| formula | space group | system | theory | calculated band gap [eV] | expt. |
|---|---|---|---|---|---|
| Ti₃C₂Ge MAX phase | - | - | r²SCAN | 0.00 | band gap 0 eV (MAX phase, a metal, no gap) |
| Na2CsNbO4 | I-42m | -3% biaxial strain in the (001) plane | HSE06 | 5.41 | - |
| In₂AlP₂As | I4̄m2 | ε_biax = +1.6% in the (001) plane | M06-SX | 1.77 | - |
| SrCaMgS₃ | C2/c | - | evGW@r²SCAN | 4.70 | - |
| CoPt₅Ni₂ | I4/mmm | - | HSEsol | 0.00 | - |
| RbNaCdSe2 | I-4m2 | on the lattice of RbNaCdS2 | LDA | 0.98 | - |
| Sr2SnS4 | Ama2 | - | HISS | 4.25 | - |
| LiTaN₂ | I4̄2d | - | vdW-DF-C09 | 1.92 | - |
| Y₃Ag | P4/mmm | - | HSE06 | 0.00 | - |
| HfZrLi2 | P4mm | on the lattice of HfZrAg2 | HSE06 | 0.00 | - |
| KRbLaYTeS₃ | Pm | - | GW (G₀W₀@r²SCAN) | 3.17 | - |
| Ga₂SiS | I4̄2d | under uniaxial strain of -1% in the [100] direction | HSE06 | 2.08 | - |
| Bi₃S₃O₂ | I4/mmm | - | HSEsol | 0.76 | - |
| BaMg₄Ga₂Pb | P4/mmm | - | LDA | 0.00 | - |
| LiMgSc₂Pt₂ | P1̄ | - | HISS+SOC | 0.00 | - |
| GaAl₃P₃Sb | Amm2 | - | M05-2X | 3.02 | - |
| InTeS | Cmcm | at a pressure of 4.5 GPa | PBEsol+D3(BJ)+SOC | 0.00 | - |
| V₂NbMoSi₄ | Pmm2 | - | HSE06 | 0.00 | - |
| BeCN₂ | I4̄2d | at a pressure of 12 GPa | evGW0@PBEsol | 6.65 | - |
| FrCs₂I₃Cl₆ | C2/m | - | DD-RSH-CAM | 4.82 | - |
| Cd₅Se₃Te₂ | Imm2 | ε_biax = -1.6% in the (010) plane | HSE06 | 1.27 | CdSe0.6Te0.4 (hexagonal, P63mc): band gap 1.55 eV (film, optical absorption) |
| GaAl2B2N5 | R3m | - | BLYP | 2.86 | - |
| o-hafnium(IV) oxide | Pca2₁ | under uniaxial strain of -3% in the [010] direction | HLE16 | 4.41 | unstrained HfO2 (monoclinic, P21/c): band gap 5.7 eV |
| ZrSn2Te6 | P-31m | - | HISS | 0.00 | - |
| NbWVC₃ | Cm | - | optB88-vdW | 0.00 | - |
| TaPt | P4/nmm | +1.5% biaxial strain in the (100) plane | PBEsol+SOC | 0.00 | unstrained TaPt (phase not stated): band gap 0 eV (a metal, no gap) |
| Ca2V2O7 | P-1 | -1.5% uniaxial strain along [010] | HSE06 | 4.56 | unstrained Ca2V2O7 (P-1): band gap 2.67 eV (powder, UV-visible absorption edge) |
| FePdAl2 | P4/mmm | - | r²SCAN | 0.00 | - |
| NbNiSi | I4/mmm | constrained to the ZrNiSi lattice | TM | 0.00 | - |
| BaCaOsO₆ | P3 | - | sX-LDA | 1.47 | - |
| hexagonal diamond (carbon) | - | - | GFN1-xTB (tight binding) | 5.72 | C (diamond II, Fd-3m): band gap 5.47 eV |
| AlBNP | Pmc2₁ | ε_biax = +1.5% in the (100) plane | r²SCAN | 0.99 | - |